Simulation summary

* tetragonal OsSe2 in P42/mnm, tetragonal: DFT-r2SCAN near-Fermi-level density of states (DOS, window half-width ≈ 0.2 eV) 0.313 states/eV per atom
* D022 HfAl3 in I4/mmm, tetragonal: DFT-r2SCAN near-Fermi-level density of states (DOS, window half-width ≈ 0.2 eV) 0.293 states/eV per atom, average Fermi velocity 7.017 10⁵ m/s, Drude ħω_p (rms average over x, y and z) 5.021 eV, basal-plane Drude plasma energy ħω_p 5.143 eV, free-carrier plasma energy in the c direction 4.768 eV, mean ρ0 × λ over crystal directions 15.14 10⁻¹⁶ Ω m²
* IrCu in P4/mmm: WC near-Fermi-level density of states (DOS, window half-width ≈ 0.2 eV) 1.497 states/eV per atom, average Fermi velocity 3.503 10⁵ m/s, Drude ħω_p (rms average over x, y and z) 7.514 eV, basal-plane Drude plasma energy ħω_p 8.046 eV, free-carrier plasma energy in the c direction 6.315 eV, mean ρ0 × λ over crystal directions 4.389 10⁻¹⁶ Ω m²
* cubic Al in Fm-3m, cubic, at 9 GPa: DFT-PBE near-Fermi-level density of states (DOS, window half-width ≈ 0.2 eV) 0.367 states/eV per atom, average Fermi velocity 14.68 10⁵ m/s, Drude ħω_p (rms average over x, y and z) 12.36 eV, mean ρ0 × λ over crystal directions 5.056 10⁻¹⁶ Ω m² [expt.: Al (Fm-3m) at ambient pressure: plasma energy = 14.76 eV (Drude fit to measurements, epsilon infinity taken as 1), product of resistivity and mean free path = 7.6 10⁻¹⁶ Ω m² (single crystal, by Fuchs' model, residual resistivity against thickness)]